| Crystal | Symmetry | measured | Method | Result |
|---|---|---|---|---|
| InAlP₂Se₈ | No. 16 | - | HSE06 with spin-orbit coupling | spin splitting at the bottom of the conduction band with the HSE06 hybrid functional 2 meV; E_g (HSE06+SOC) 2.41 eV; spin splitting at the top of the valence band with the HSE06 hybrid functional 1 meV; Rashba parameter at the conduction band minimum (HSE06) 0.04 eV Å; HSE06 Rashba coefficient α_R at the VBM 0.04 eV Å; difference between the minimum direct gap and the fundamental gap (HSE06+SOC) 0.01 eV |
| Bi₂CdHfO₆ | No. 146 | - | HSE06 with spin-orbit coupling | spin splitting at the bottom of the conduction band with the HSE06 hybrid functional 261 meV |
| CsBiO2 | C2/c | - | HSE06 with spin-orbit coupling | spin splitting at the bottom of the conduction band with the HSE06 hybrid functional 0.000 meV; E_g (HSE06+SOC) 3.35 eV; spin splitting at the top of the valence band with the HSE06 hybrid functional 0.000 meV; Rashba parameter at the conduction band minimum (HSE06) 0.00 eV Å; HSE06 Rashba coefficient α_R at the VBM 0.00 eV Å; difference between the minimum direct gap and the fundamental gap (HSE06+SOC) 0.02 eV |
| ZnPtUO₆ | No. 149 | - | HSE06 with spin-orbit coupling | spin splitting at the bottom of the conduction band with the HSE06 hybrid functional 144 meV; E_g (HSE06+SOC) 2.49 eV; spin splitting at the top of the valence band with the HSE06 hybrid functional 122 meV; difference between the minimum direct gap and the fundamental gap (HSE06+SOC) 0.09 eV; valley splitting at the valence band maximum (HSE06) 122 meV |
| LiW₂N₄H₃ | No. 6 | - | HSE06 with spin-orbit coupling | spin splitting at the bottom of the conduction band with the HSE06 hybrid functional 40 meV; E_g (HSE06+SOC) 1.84 eV; uniaxial share of the spin texture around the valence band maximum, calculated with HSE06 55 %; spin splitting at the top of the valence band with the HSE06 hybrid functional 1 meV; HSE06 Rashba coefficient α_R at the VBM 0.07 eV Å; difference between the minimum direct gap and the fundamental gap (HSE06+SOC) 0.66 eV |
| BaCdSb2 | Imm2 | - | HSE06 with spin-orbit coupling | spin splitting at the bottom of the conduction band with the HSE06 hybrid functional 283 meV; E_g (HSE06+SOC) 0.32 eV; spin splitting at the top of the valence band with the HSE06 hybrid functional 36 meV; difference between the minimum direct gap and the fundamental gap (HSE06+SOC) 0.00 eV; valley splitting at the valence band maximum (HSE06) 0.000 meV |
| RbZn₂AsTe | No. 123 | - | HSE06 with spin-orbit coupling | spin splitting at the bottom of the conduction band with the HSE06 hybrid functional 0.000 meV; E_g (HSE06+SOC) 1.45 eV; spin splitting at the top of the valence band with the HSE06 hybrid functional 0.000 meV; Rashba parameter at the conduction band minimum (HSE06) 0.00 eV Å; HSE06 Rashba coefficient α_R at the VBM 0.00 eV Å; difference between the minimum direct gap and the fundamental gap (HSE06+SOC) 0.00 eV |
| Sb2Te3 | C2/m | Sb2Te3 (rhombohedral tetradymite-type, R-3m): band gap 0.26 eV (4.2 K, tunnelling spectroscopy) | HSE06 with spin-orbit coupling | spin splitting at the bottom of the conduction band with the HSE06 hybrid functional 0.000 meV; E_g (HSE06+SOC) 0.20 eV; spin splitting at the top of the valence band with the HSE06 hybrid functional 0.000 meV; Rashba parameter at the conduction band minimum (HSE06) 0.00 eV Å; HSE06 Rashba coefficient α_R at the VBM 0.00 eV Å; difference between the minimum direct gap and the fundamental gap (HSE06+SOC) 0.30 eV |